DFT results

crystal	symmetry	case	measured	method	remark	maximum zone-center phonon frequency (no LO-TO splitting) [cm⁻¹]
HfRuCoAl	F-43m	-	-	DFT (r2SCAN)	without LO-TO splitting	302
zinc-blende Si0.5Ge0.5	-	[001] axis strained uniaxially by +1.2%	Si0.5Ge0.5 (diamond-type random alloy, Fd-3m): highest zone-centre phonon = 490 cm⁻¹ (film, 300 K, Raman scattering)	Tersoff (force field)	without LO-TO splitting	446
LuScTe2BrCl	Pmm2	+3% biaxial strain parallel to (001), zero out-of-plane strain	-	PET-OMAD-S+D3(BJ) (machine-learned potential)	without LO-TO splitting	270
Ta2SiGe3	C2	-	-	MACE-MPA-0 (machine-learned potential)	without LO-TO splitting	306